DFT results

vdW-DF2 run on monoclinic BiSbTe3 (C2/m), freestanding sheet, 2 monolayers finished: EA = 4.35 eV
optB88-vdW run on orthorhombic PtSi (Pnma) (remark: doubtful: it includes the strain energy of another functional's geometry) finished: heat of formation = -0.58 eV/atom [experiment: formation enthalpy = -120 kJ/mol (298.15 K)]
PBE0 run on FeAs2 (Pnnm) finished: calculated max. energy gap near EF = 1.963 eV, calculated energy gap between occupied and unoccupied states = 1.963 eV [experiment: band gap = 0.22 eV (marcasite/loellingite type, thermal gap, from slope Eg/2kT, intrinsic above 170 K, resistivity vs temperature)]
PW91 run on orthorhombic WGeSi(010) surface (Cmcm), t_film = 4.0 Å (remark: doubtful: it includes the strain energy of another functional's geometry) finished: specific surface energy = 1.48 J m⁻²
PBEsol run on Ni4GeSi3 (Pm), neutral Si vacancy (next to 6 Ni and 2 Si), 32-atom cell finished: mean density of states in a window of roughly ±0.4 eV centred on EF = 0.328 states/eV per atom
PBEsol run on orthorhombic hafnium tantalum niobium carbide HfTa2Nb2C5(010) surface (Imm2), t_film = 6.7 Å finished: specific surface energy = 1.76 J m⁻²
PBE run on cubic Cr-Co-Al compound Cr2CoAl(110) surface (F-43m), t_film = 4.0 Å (remark: doubtful) finished: workfunction = 4.47 eV
PBE run on hcp Zn (P63/mmc), (10-10) surface, 9.2 Å film finished: specific surface energy = 0.53 J m⁻² [experiment: Zn (P63/mmc): mean surface energy = 0.83 J/m² (solid-vapor, at the melting point)]
PBE+D3(BJ) run on Cd2P3I (C2/c), (001) surface, 11.1 Å film (remark: doubtful: it includes the strain energy of another functional's geometry) finished: specific surface energy = 0.89 J m⁻²
PBEsol run on rock salt NbC, silicon incorporated on the carbon sublattice, 6.25% Si-doped finished: unit-cell parameter a = 4.493 Å, avg. dopant–NN distance (6 neighbors) = 2.409 Å, ΔV/V (per-atom volumes) = 3.141 %
PBE run on Pt4SSe7, antimony incorporated on the platinum sublattice (site 1 of 3) in a sheet, 1 of 8 replaced (remark: doubtful: the moment doesn't fit the electron count, so bands are partly filled on this k-mesh) finished: total magnetic moment per cell = 0.504 μ_B, maximum local spin moment = 0.046 μ_B
PBE run on rhombohedral titanium tantalum carbide TiTaC(11-20) surface (R3m), t_film = 6.2 Å finished: mean density of states in a window of roughly ±0.2 eV centred on EF = 0.902 states/eV per atom
PBEsol run on tetragonal Nb4CN2 (I-4m2) finished: unit-cell parameter a = 4.379 Å, c lattice constant = 8.694 Å
PBEsol run on monoclinic hafnium vanadium oxide HfVO4 (P2_1) finished: maximum local spin moment = 0.784 μ_B
LDA run on hexagonal silver bismuth barium nitride AgBiBa6N2 (P-6m2) (remark: doubtful: it includes the strain energy of another functional's geometry) finished: mixing energy relative to BiBa3N and AgBa3N in the P63/mmc structure = 20.60 meV atom⁻¹
PBE run on orthorhombic magnesium cadmium telluride Mg3Cd5Te8 (Amm2), gold incorporated on the cadmium sublattice (site 3 of 3), 1 of 10 replaced finished: unit-cell parameter a = 4.602 Å, unit-cell edge length b = 9.249 Å, c lattice constant = 26.48 Å, avg. dopant–NN distance (4 neighbors) = 2.762 Å, ΔV/V (per-atom volumes) = -0.956 %
MEAM (force field) run on trigonal Mn-Fe-Co compound MnFeCo(11-20) surface (P3m1), t_film = 4.8 Å finished: specific surface energy = 1.95 J m⁻²
PBEsol run on tantalum oxide Ta2O5, (010) surface slab, around 13 Å in thickness finished: EA = 4.75 eV
PBE run on rhombohedral PbCdSSe (R3m), neutral selenium vacancy, relative to the pure elements, supercell of 28 atoms finished: E_form = 1.91 eV
SCAN run on monoclinic SnPtS2Te2 (Cm), bromine incorporated on the tellurium sublattice (site 3 of 3), 1 of 8 replaced (remark: doubtful) finished: total magnetic moment per cell = 0.222 μ_B, maximum local spin moment = 0.062 μ_B
MACE-MPA-0 (machine-learned potential) run on NiAl4 (R-3m), (10-11) surface, 9.8 Å film finished: specific surface energy = 1.06 J m⁻²
RPBE run on trigonal Al6AsP5 (P31m) finished: heat of formation = -0.62 eV/atom
PET-OMat-S (machine-learned potential) run on rhombohedral Pt-Ag-Cu compound PtAg3Cu4 (R3m) finished: c44 = 27.97 GPa
WC run on rhombohedral Cu-Zn compound CuZn(10-10) surface (R-3m), t_film = 6.0 Å finished: workfunction = 4.30 eV
r2SCAN run on trigonal Ge2Al2S5 (P-3m1), freestanding sheet, 1-layer slab finished: EA = 5.38 eV
RPBE run on MoCrAl (I4mm), neutral Mo vacancy, 27-atom cell finished: mean density of states in a window of roughly ±0.4 eV centred on EF = 0.790 states/eV per atom, spin polarization around the Fermi energy = -0.36 %, total magnetic moment per cell = 2.636 μ_B, maximum local spin moment = 0.558 μ_B
PBEsol run on tetragonal Li2ClBr(110) surface (P4/mmm), t_film = 16.0 Å finished: E_vac − E_VBM = 6.75 eV
LDA run on trigonal Ti-Cu-Al compound TiCuAl (P3m1), neutral titanium vacancy, cell size N_atoms = 27 (remark: doubtful: the moment doesn't fit the electron count, so bands are partly filled on this k-mesh) finished: total magnetic moment per cell = 1.179 μ_B, maximum local spin moment = 0.197 μ_B
r2SCAN run on TiNb2MoN4 (P3m1) finished: mean density of states in a window of roughly ±0.4 eV centred on EF = 0.388 states/eV per atom
LDA+U run on CoTa2O6 (P42/mnm) finished: maximum local spin moment = 2.658 μ_B
PBEsol run on monoclinic rhodium telluride Rh3Te4 (C2/m) finished: mean interatomic distance between rhodium and its 7 nearest neighbouring atoms = 2.705 Å
PBE run on tetragonal Na3PSe4 (P-42_1c) finished: unit-cell parameter a = 7.361 Å, c lattice constant = 7.423 Å, theoretical density = 3.433 g/cm³, mean distance to the closest neighbouring atom = 2.528 Å, shortest interatomic contact = 2.245 Å